First-principles data

r²SCAN gives the (11-20) facet of Cd2PbSTe2 (P3m1) (9.3 Å film) an electron affinity of 3.36 eV.
MACE-MPA-0 (machine-learned potential) gives AlScY2O6 (P2_1/c) a compression modulus of 180 GPa.
vdW-DF-C09 predicts that a niobium dopant on a titanium site (Nb_Ti) (13-fold site) in In3Ti9O2 (P-3m1) (1 in 18) (remark: doubtful: it includes the strain energy of another functional's geometry) has a ΔE_sub of 0.28 eV.
GGA-PBEsol predicts that a neutral H interstitial in BaSrGa2Al2 (P4mm) (24-atom cell) has a density of electronic states g(E) within roughly 0.4 eV on either side of the Fermi level of 0.338 states/eV per atom.
GGA-PBEsol predicts that Al3In2Sb5 (Imm2) has a hole effective mass mh* harmonically averaged over directions of 0.284 m_e, a GH of 25.50 GPa, a VRH Young's modulus of 65.21 GPa, a Hill-averaged Poisson ratio of 0.279 and a calculated Vickers hardness (empirical relation) of 3.851 GPa.
GGA-PBEsol gives a neutral magnesium-on-zirconium antisite defect (Mg_Zr) in ZrMg2O4 (Fd-3m) (28-atom cell, from the pure elements) a ΔEf of 7.61 eV.
GGA-PBEsol gives a neutral oxygen vacancy defect (Vac_O) (site 3 of 3) in Sn2BaO3 (Pca2_1) (24-atom cell) a calculated widest gap in the density of states around EF of 0.778 eV and a calculated ε(lowest unoccupied) − ε(highest occupied) of 0.778 eV.
r²SCAN gives Ti2Si (P6_3/mmc) a ΔHf of -0.67 eV atom⁻¹.
HISS gives the (11-20) facet of Ni3Pd4Co (P3m1) (6.6 Å film) a net spin moment of 0.80 μB/atom.
LDA predicts that a neutral gallium-on-phosphorus antisite defect (Ga_P) (next to 1 Ga and 3 In) in Ga2InP3 (Pmn2_1) (24-atom cell) has a calculated ε(lowest unoccupied) − ε(highest occupied) of 0.000 eV.
r²SCAN predicts that a neutral H interstitial in CaFeTeO6 (P312) (27-atom cell, from the pure elements) has a ΔEf of 1.70 eV.
r²SCAN predicts that an iron dopant on a manganese site (Fe_Mn) (site 1 of 2) in MnZnSiO5 (P-1) (1 in 4) (remark: not the ground state) has a length of lattice vector a of 5.144 Å, a b lattice parameter of 5.327 Å, a unit-cell edge length c of 6.918 Å, an avg. dopant–NN distance (6 neighbors) of 1.916 Å and a ΔV_atom/V_atom of 0.481 %.
HSE gives the (010) facet of SnSi3CGe3 (Amm2) (20.6 Å film) (remark: doubtful: it includes the strain energy of another functional's geometry) a surface energy γ of 0.43 J m-2.
HSE predicts that the (100) facet of BiCaLi (Pnma) (11.5 Å film) has a calculated bandgap of 0.90 eV.
HSE predicts that the (11-20) facet of ZnAu3 (P-6m2) (4.4 Å film) (remark: doubtful) has a WF of 4.70 eV.
OFR2 predicts that SnHgAgCuTe4 (C2) has a volume per atom of 31.2 Å3/atom.
Experiment gives Rh2CuO4 (I41/amd) an ordered moment of 0.56 μB (for Cu, reduced by quantum fluctuations, at 4 K, by neutron diffraction, on a powder). BEEF-vdW predicts that tetragonal spinel Rh2CuO4 has a density of electronic states g(E) within roughly 0.4 eV on either side of the Fermi level of 0.859 states/eV per atom, a spin polarization near the Fermi level of -23.80 % and a maximum local spin moment of 0.275 μB.
GAM predicts that a silicon dopant on a nitrogen site (Si_N) (site 3 of 6) in Al2In2N3Sb (Pm) (1 in 12) has a density of electronic states g(E) within roughly 0.4 eV on either side of the Fermi level of 0.127 states/eV per atom.
BEEF-vdW gives W substituting for Nb (8-fold site) in TaNb6Ru7 (P-1) (1 in 12) a density of electronic states g(E) within roughly 0.4 eV on either side of the Fermi level of 0.658 states/eV per atom.
GGA-PBEsol predicts that the (110) facet of Sn4CdSe5 (I4/m) (13.2 Å film) has a calculated bandgap of 0.33 eV.
r2SCAN+D4 predicts that the (100) facet of Cs2TeCl4Br2 (I4/mmm) (11.3 Å film) has a surface energy γ of 0.15 J m-2.
r²SCAN gives RuRh2Pt (P4mm) a density of electronic states g(E) within roughly 0.2 eV on either side of the Fermi level of 1.136 states/eV per atom and a mean Fermi velocity ⟨vF⟩ of 4.564 10⁵ m/s.
r²SCAN predicts that Zr7TaCo2Ni2 (Cmm2) has a ΔHf of -0.23 eV atom⁻¹.
r²SCAN predicts that the (100) surface of Cs2RbNbOF5 (I4mm) (9.9 Å film) has a surface energy γ of 0.30 J m-2.
LDA gives VTi3 (Cmcm) a density of electronic states g(E) within roughly 0.2 eV on either side of the Fermi level of 1.299 states/eV per atom.
HSE gives a neutral tellurium vacancy defect (Vac_Te) (site 3 of 7) in Zn2Hg3Cd2Te7 (Cm) (42-atom cell, from the pure elements) (remark: doubtful: it includes the strain energy of another functional's geometry) a ΔEf of 2.03 eV.
r²SCAN predicts that the (11-20) surface of CsPbBiCl6 (P312) (3.7 Å film) has an electron affinity of 3.50 eV.
HSE gives the (001) facet of ZrCuNaTe3 (Pnma) (10.8 Å film) a calculated Eg (direct) of 0.887 eV.
r²SCAN gives Sc6SiTe5 (C2/m) a ΔHf of -1.29 eV atom⁻¹.
r²SCAN gives the (10-10) facet of RhHfGe (P-62m) (22.7 Å film) a WF of 3.97 eV.
HSE gives the (100) facet of Ti3ZrN4 (I4/mmm) (6.5 Å film) (remark: doubtful: it includes the strain energy of another functional's geometry) a surface energy γ of 1.32 J m-2.
r²SCAN gives the (311) surface of AuIn2 (Fm-3m) (11.8 Å film) an average nearest-neighbor distance ⟨dNN⟩ of 2.792 Å, a film thickness measured between the outermost atomic centers of 10.87 Å and a closest atom–atom distance of 2.717 Å.